Formula & Symmetry & Functional & Remark & top zone-centre optical mode [cm^-1] & lab value \\
\hline
4H-strontium manganite & - & PBEsol+U & has imaginary modes; without LO-TO splitting & 821 & SrMnO3 (Pm-3m): highest zone-centre phonon 508 cm⁻¹ (polycrystal, 95.8% dense, 80 K, Raman) \\
Ni4TiGeO8 & F-43m & r²SCAN+U & without LO-TO splitting & 772 & - \\
AgCrF6 & P-1 & r²SCAN+U & without LO-TO splitting & 640 & - \\
Pr3IrO7 & Cmcm & PBEsol+U & has imaginary modes; without LO-TO splitting & 683 & - \\
HfAu2 & I4/mmm & r²SCAN & without LO-TO splitting & 146 & - \\
MgMnSnO4 & Imma & r²SCAN+U & without LO-TO splitting & 625 & - \\
Na6Pb3P4S16 & R3m & r²SCAN & without LO-TO splitting & 558 & - \\
Tl2GeSe3 & P-1 & r²SCAN+rVV10 & without LO-TO splitting & 301 & - \\
ZnSnAsP & I212121 & r²SCAN & without LO-TO splitting & 328 & - \\
Bi2(SO4)3 (bismuth(III) sulfate) & R-3 & r²SCAN & has imaginary modes; without LO-TO splitting & 1216 & - \\
CaAu3Al7 & R-3c & r²SCAN & without LO-TO splitting & 351 & - \\
Y3NiAlS7 & P63 & r²SCAN & without LO-TO splitting & 487 & - \\